Simulation summary

With HISS, we obtain for a (010)-oriented surface of Ga3In2AsSb4 (space group Imm2) (film thickness 8.8 Å) a calculated direct gap Eg,dir of 1.042 eV.
With DFT-PBEsol, we obtain for a (10-10)-oriented surface of BiKS2 (space group P-3m1) (film thickness 7.0 Å) a calculated direct gap Eg,dir of 1.915 eV. When bulk BiKS2 (alloy, Fm-3m) is measured, the band gap is 1.23 eV (diffuse reflectance).